{"compound": "CaZn2Al2(100)", "space_group": "I4/mmm", "system": "6.1 Å film", "method": "GGA-PBEsol", "workfunction [eV]": 3.90}
{"compound": "BaIrGe(001)", "space_group": "P213", "system": "10.1 Å film", "method": "rev-vdW-DF2", "workfunction [eV]": 3.00}
{"compound": "MnCoSn4(100)", "space_group": "I422", "system": "6.4 Å film", "method": "GGA-PBEsol", "workfunction [eV]": 4.09}
{"compound": "Sm2Ti2O5S2(101)", "space_group": "I4/mmm", "system": "11.2 Å film", "method": "GGA-PBEsol", "workfunction [eV]": 4.66}
{"compound": "Y3PSe2", "system": "thin film exposing the (10-10) face, about 14 Å thick ({211} on the underlying cubic axes)", "method": "HSE", "workfunction [eV]": 3.39}
{"compound": "Y3Fe2B2N3", "space_group": "I4/mmm", "system": "(100) surface, 3.4 Å film", "method": "r²SCAN", "workfunction [eV]": 2.94}
{"compound": "Nb4W5(100)", "space_group": "I4/mmm", "system": "9.6 Å film", "method": "HISS", "workfunction [eV]": 3.78}
{"compound": "Pu", "space_group": "Fddd", "system": "(010) surface, 9.7 Å film", "method": "r²SCAN", "workfunction [eV]": 3.21}
{"compound": "Ba5AuAg4(110)", "space_group": "P4/mmm", "system": "8.5 Å film", "method": "HSE", "workfunction [eV]": 2.38}
{"compound": "SrGaBi(110)", "space_group": "Pnma", "system": "8.4 Å film", "method": "vdW-DF3-opt1", "workfunction [eV]": 3.60}
{"compound": "Ag2Te2Se(100)", "space_group": "C2/m", "system": "10.4 Å film", "method": "mBEEF", "workfunction [eV]": 5.27}
{"compound": "Ag4Cu3(001)", "space_group": "C2/m", "system": "15.1 Å film", "method": "r2SCAN+D4", "workfunction [eV]": 4.15}
{"compound": "TiNbSe", "space_group": "P4/nmm", "system": "2D sheet, 2 layers", "method": "HSE12+SOC", "workfunction [eV]": 4.39}
{"compound": "Hf3Co2Cu(110)", "space_group": "P4/mmm", "system": "8.9 Å film", "method": "HSE", "workfunction [eV]": 3.90}
{"compound": "TiNiAg(110)", "space_group": "I4mm", "system": "6.7 Å film", "method": "r²SCAN", "workfunction [eV]": 4.45}
{"compound": "TiSn2TaS8", "system": "2D sheet", "method": "TASK", "workfunction [eV]": 5.65}
{"compound": "PdNiIn2(110)", "space_group": "Fm-3m", "system": "4.5 Å film", "method": "r²SCAN", "workfunction [eV]": 4.49}
{"compound": "ordered Ta0.5Nb0.5Mo(010)", "space_group": "Cmm2", "system": "6.9 Å film", "method": "r2SCAN+SOC", "workfunction [eV]": 4.72}
{"compound": "Au5AgZn4", "space_group": "P4/mmm", "system": "(110) surface, 4.3 Å film", "method": "r²SCAN", "workfunction [eV]": 4.49}
{"compound": "TiTe2 (titanium(IV) telluride)", "space_group": "P63mc", "system": "2D sheet, 1 layer", "measured": "TiTe2 (1T-CdI2 type, P-3m1): work function = 5.5 eV ((001) face, very-low-energy electron diffraction)", "method": "LDA", "workfunction [eV]": 5.15}
{"compound": "HfZrMo", "system": "thin film exposing the (100) face, about 8 Å thick, with Sc for the outermost Zr", "method": "HSE", "workfunction [eV]": 3.09}
{"compound": "PdNiCu2(10-10)", "space_group": "R-3m", "system": "6.7 Å film", "method": "GGA-PBEsol", "workfunction [eV]": 4.91}
{"compound": "HfZrSnSe6", "system": "Ta substituting for Zr in a sheet, 1 in 4", "method": "GGA-PBEsol", "workfunction [eV]": 5.53}
{"compound": "Au5BiS4(100)", "space_group": "P-1", "system": "4.0 Å film", "method": "r²SCAN", "workfunction [eV]": 5.46}
{"compound": "Ti2VIr3(110)", "space_group": "P4/mmm", "system": "8.0 Å film", "method": "r²SCAN", "workfunction [eV]": 4.43}
{"compound": "Ru (elemental ruthenium)", "space_group": "R-3m", "system": "(0001) surface, 17.1 Å film", "measured": "Ru (P63/mmc): work function = 5.52 eV (single crystal, (0001) face, photoemission)", "method": "HISS", "workfunction [eV]": 5.01}
{"compound": "Sc2VC2", "space_group": "C2/c", "system": "(110) surface, 9.1 Å film", "method": "HSE", "workfunction [eV]": 2.55}
{"compound": "MnP-type vanadium(II) sulfide(110)", "system": "5.5 Å film", "method": "r²SCAN", "remark": "doubtful", "workfunction [eV]": 4.15}
{"compound": "HfVGe", "space_group": "P4/nmm", "system": "(100) surface, 7.3 Å film", "method": "vdW-DF3-opt1", "workfunction [eV]": 4.33}
{"compound": "NbTe2 (niobium(IV) telluride)", "system": "2D sheet", "method": "GGA-PBEsol", "workfunction [eV]": 5.06}
{"compound": "MgSn2As2", "system": "thin film exposing the (11-20) face, about 8 Å thick (on the ordered crystal's own axes)", "method": "BEEF-vdW", "workfunction [eV]": 4.74}
{"compound": "La3Pt3P2", "system": "thin film exposing the (001) face, about 8 Å thick (on the ordered crystal's own axes), with Pd for the outermost Pt", "method": "r²SCAN", "workfunction [eV]": 3.46}